Computed values

ScPdGa (001) (Pnma, orthorhombic) (3.7 Å film) was studied in r2SCAN, where its mean distance to the nearest neighbour equals 2.620 Å, its distance between the film's outermost nuclei equals 2.446 Å and its shortest distance between two atoms equals 2.459 Å.

Within PBEsol, Mn₂Ag₂AlS₆ (010) (C2/m, monoclinic) (10.1 Å film) is found to have a density of states within about 0.2 eV of the Fermi level of 0.474 states/eV per atom, a spin polarisation near the Fermi level of -16.17 % and a largest spin moment on one atom of 3.074 μB.

Pb replacing Ti (Pb(Ti)) in Ti₃AlC (R3̄m, rhombohedral) (1 in 21) was studied in HSE06, where its substitution energy equals 5.2 eV.

Within HSE06, Sc₂Au₃Ag (110) (P4mm, tetragonal) (9.9 Å film) is found to have a calculated band gap of 0.0 eV.

Ta₂Ge (100) (Pnma, orthorhombic) (10.2 Å film) was studied in r2SCAN, where its surface energy equals 3.1 J/m².

MnP-type zirconium monotelluride (110) (Pnma, orthorhombic) (10.0 Å film) was studied in WC, where its work function equals 3.9 eV.

Sr₅Bi₂O₂ (P4/mmm, tetragonal) was studied in MS0, where its electron effective mass equals 0.19 electron masses.

Within PET-OMat-S (machine-learned potential), Ti5GaSb2 (I4/mcm) is found to have a volume of 18 Å³ per atom.

AuAgCuIn (P3m1, trigonal) was studied in r2SCAN, where its formation energy equals 0.1 eV per atom.

Within r²SCAN+D4, CuIn₃ (110) (P2₁/m, monoclinic) (7.1 Å film) is found to have a work function of 4.0 eV.

Within r2SCAN, Sn replacing As (Sn(As)) (next to 1 Al and 3 In) in InAlAsSb (P3m1, trigonal) (1 in 8) is found to have a lattice constant a of 4.326 Å, a lattice constant c of 14.41 Å, a mean distance from the doped site to its 4 nearest neighbours of 2.697 Å and a change in volume per atom of 1.350 %.

Within mTASK, Tm₂Pd₂In (P4/mbm, tetragonal) is found to have a density of states within about 0.2 eV of the Fermi level of 1.878 states/eV per atom, a spin polarisation near the Fermi level of -76.03 % and a largest spin moment on one atom of 1.464 μB.

Within rVV10, a (101̄0)-oriented surface of barium oxide (BaO) (P6₃/mmc, hexagonal) (15.6 Å film) is found to have a calculated band gap of 1.4 eV. As measured, bulk BaO (Fm-3m) has a band gap of 3.95 eV.

Within EV93, Nb₄RuIrCo₆ (P2/m, monoclinic) is found to have a density of states within about 0.4 eV of the Fermi level of 1.498 states/eV per atom.

Hf₃TaSe₄Te₄ (Cm, monoclinic) was studied in rev-vdW-DF2, where its density of states within about 0.4 eV of the Fermi level equals 0.363 states/eV per atom.

Hf₄ZnGa (P4/mcc, tetragonal) was studied in PET-OMat-S (machine-learned potential), where its volume equals 20 Å³ per atom.

MgLa₂Y (100) (C2/m, monoclinic) (10.5 Å film) was studied in PBEsol (remark: doubtful), where its density of states within about 0.2 eV of the Fermi level equals 1.401 states/eV per atom.

Within PBEsol, a free-standing 2D crystal of Ni₅AlSe₂ is found to have a density of states within about 0.4 eV of the Fermi level of 0.506 states/eV per atom.

Within HISS, the (100) surface of Cs3Rb2I5 (C2/m) (7.6 Å film) is found to have a calculated smallest direct gap of 3.916 eV.

Within HSE06, the (10-10) surface of SrAu6Ge (R-3m) (9.9 Å film) is found to have a calculated band gap of 0.0 eV.

Within B1WC, CaTl₂Br₄ (P1̄, triclinic) is found to have a calculated widest gap near the Fermi level of 4.111 eV and a calculated gap between filled and empty levels of 4.111 eV.

Within HSE06, CaNi₂Ga (112̄0) (P6₃/mmc, hexagonal) (10.2 Å film) is found to have a work function of 3.7 eV.

WMoSn (I4/mmm, tetragonal) was studied in PBEsol, where its density of states within about 0.4 eV of the Fermi level equals 0.404 states/eV per atom.

The (110) surface of YNiF5 (C2/c) (10.1 Å film) was studied in HSE06 (remark: not the ground state), where its largest spin moment on one atom equals 1.788 μB.

Ta substituting for Ti (next to 6 Al and 8 Ti) in Ti3Al2 (R-3m) (1 in 21) was studied in r2SCAN, where its substitution energy equals 0.5 eV.

Within MS-B86bl, FeIn2Se4 (I-42m) (remark: doubtful: it includes the strain energy of another functional's geometry) is found to have a formation energy of -0.4 eV per atom.

Within r2SCAN, ilmenite-type sodium manganese trichloride (101̄1) (10.8 Å film) is found to have a magnetic moment of 1.0 μB per atom.

ZrTi₃Mn₂ (P4/mmm, tetragonal) was studied in r2SCAN, where its lattice constant a equals 3.009 Å and its lattice constant c equals 10.24 Å.

MnZn₂N₃ (110) (Cmc2₁, orthorhombic) (9.4 Å film) was studied in HSE06 (remark: not the ground state), where its ionization energy equals 5.1 eV.

A neutral missing Rb atom (v(Rb)) in RbTlClBr (P4/mmm, tetragonal) (32-atom cell) was studied in r2SCAN, where its mean outward shift of the defect site's first shell of neighbours equals 0.007 Å and its largest shift of a host atom equals 0.122 Å.

Ti₃NiPt₃Bi₄ (Cm, monoclinic) was studied in HSE06, where its volume equals 22 Å³ per atom.

Within r²SCAN+D3(BJ), AuRhO2 (P63/mmc) is found to have a volume of 13 Å³ per atom.